DFT results

With MGGAC, we obtain for rhombohedral BiAsS3 (R3m, rhombohedral) (remark: doubtful) a mh* (harmonic average over directions) of 0.707 m_0.
Calculations on triclinic Bi2SO5 (P1, triclinic) (at 5 GPa) with mBJ yield a mh* (harmonic average over directions) of 1.579 m_0.
Calculations on rhombohedral NiRuNbSi3 (R3m, rhombohedral) with PET-OMat-S (machine-learned potential) yield a bulk elastic modulus of 166 GPa.
Calculations on tetragonal Sc4SiGeO10 (I-4m2, tetragonal) (+1.5% shear strain between [110] and [001]) with PET-OMat-S+D3(BJ) (machine-learned potential) yield a strain energy Es of 0.699 meV/atom and a shear stress σs of 1.167 GPa.
In the lab, unstrained MgGeO3 (Pbca) shows an optical gap of 5.68 eV (polycrystal, 295 K, diffuse reflectance). Calculations on ilmenite-type magnesium metagermanate (R-3, rhombohedral) (+1% uniaxial strain along [0001], other dimensions held) with DD-r2SCANH yield a calculated band gap of 7.5 eV.
With PBEsol, we obtain for tetragonal FeV4Se4 (I4/m, tetragonal) (on the lattice of V4FeS4) a density of states within about 0.2 eV of the Fermi energy of 0.675 states/eV per atom, a spin polarisation in the vicinity of the Fermi level of 1.41 % and a highest spin moment of any atom of 1.842 Bohr magnetons.
With PBEsol+DMFT, we obtain for tetragonal InFe6Sb (P4/mmm, tetragonal) (+3.6% biaxial strain in the (001) plane, other dimensions held) a calculated band gap of 0.0 eV.
Experimentally, unstrained SiC (15R, R3m) has an electron mass of 1 m_e. With OFR2, we obtain for 15R-silicon carbide (+1.6% uniaxial strain along [1-100]) a me* of 0.35 m_0.
Calculations on cubic WK3O4F (P-43m, cubic) with MS2 yield a me* of 0.63 m_0.
With r2SCAN+rVV10, we obtain for monoclinic C14H24Si2 (C2/m, monoclinic) (at 0.5 GPa) (remark: doubtful) a mh* (harmonic average over directions) of 2.475 m_0.
With PET-OMAD-S (machine-learned potential), we obtain for orthorhombic ZnCuPt2 (Pmmm, orthorhombic) a Debye temperature from elastic constants of 280.6 K.
Calculations on tetragonal Fe2CuNb3 (P4/mmm, tetragonal) with PBEsol (remark: doubtful: it relaxed to a cell whose proportions differ from the given one's by over 8%) yield a calculated band gap of 0.0 eV.
With r2SCAN, we obtain for Ti8CdCu3 (C2/m) (-1.2% uniaxial strain along [001]) a mean atomic volume of 16 A^3/atom.
Calculations on tetragonal GaZr4Si (I422, tetragonal) (at 1.5 GPa) with HSE12 yield a density of states within about 0.2 eV of the Fermi energy of 0.523 states/eV per atom.
Calculations on tetragonal SnAg4Sb (P4mm, tetragonal) with r2SCAN yield a density of states within about 0.2 eV of the Fermi energy of 0.282 states/eV per atom, a G_VRH of 15.15 GPa, a Young's modulus E in the Hill approximation of 42.71 GPa, a c11 of 100.5 GPa, a c12 of 61.75 GPa and a c13 of 64.04 GPa.
With PBEsol, we obtain for MgCu2O3 (Pmmn) (+1.5% shear strain between [100] and [001]) a density of states within about 0.4 eV of the Fermi energy of 0.359 states/eV per atom, a strain energy Es of 0.370 meV/atom and a shear stress σs of 0.807 GPa.